crystal  symmetry  system  theory  calculated energy gap [eV]  expt.
Hf1 N2 O1 Si1  Cm, No. 8  -  PBEsol  3.06  -
C2 Mo1 Si1  R3m, No. 160  (11-20) surface plane, 7.8 Å film  PBE  0.00  -
hafnium nitride  P6_3/mmc, No. 194  (10-10) surface plane, 10.8 Å film  WC  0.00  bulk HfN (Fm-3m): band gap 0 eV (a metal, no gap)
Ga2 N5 Sc2 Y1  I-4m2, No. 119  -  r²SCAN+SOC  2.31  -
wurtzite GaP  P63mc  (11-20) surface, 7.7 Å film  PW91  1.76  GaP (P63mc): band gap 2.19 eV (nanostructure, film, 10 K, photoluminescence excitation)
sphalerite-type cadmium selenide  -  (110) surface plane, 6.5 Å film  PBE0@PBE  3.03  bulk CdSe (sphalerite, F-43m): band gap 1.7 eV (300 K, direct)
Ga2NAs  -  (11-20) film, about 7 Å thick (on the ordered crystal's own axes)  LDA  0.58  -
antimony sulfoiodide  P2_1/m, No. 11  -  GW (G0W0 from PBE)  2.03  SbSI (phase not stated): band gap 1.8 eV (indirect, microrods)